compound & symmetry & case & functional & remark & cell volume per atom [Å^3/atom] & lab value \\
\hline
ThCr2Si2-type BaPd$_2$As$_2$ & - & initial structure: I4/mmm & SevenNet-l3i5 (machine-learned potential) & - & 22 & - \\
Y2ScInN4 & Cm & -2% biaxial strain in the (001) plane & PET-OMAD-S (machine-learned potential) & - & 13 & - \\
ordered W$_{0.25}$Mo$_{0.75}$S$_2$ & Pmm2 & biaxial ε$_∥$ = -1%, (010) plane & PBE+D3(BJ) & - & 17 & - \\
theta-Al2Cu & I4/mcm & - & GGA-PBE & - & 15 & volume 14.96 Å³/atom (diffraction) \\
hexagonal ZnTe & P6$_3$mc & - & PBEsol+D3(BJ) & - & 27 & volume 27.59 Å³/atom (diffraction) \\
TaMoS3Se & P3m1 & +0.5% biaxial strain in the (0001) plane & rev-vdW-DF2 & - & 19 & - \\
HfZrTi$_2$O$_8$ & C2/m & biaxial ε$_∥$ = -0.5%, (100) plane & SevenNet-0+D3(BJ) (machine-learned potential) & - & 12 & - \\
cubic perovskite BaRuO$_3$ & Pm$\bar{3}$m & - & GGA-PBE & doubtful & 13 & BaRuO3 (R-3m): volume 13.78 Å³/atom (diffraction) \\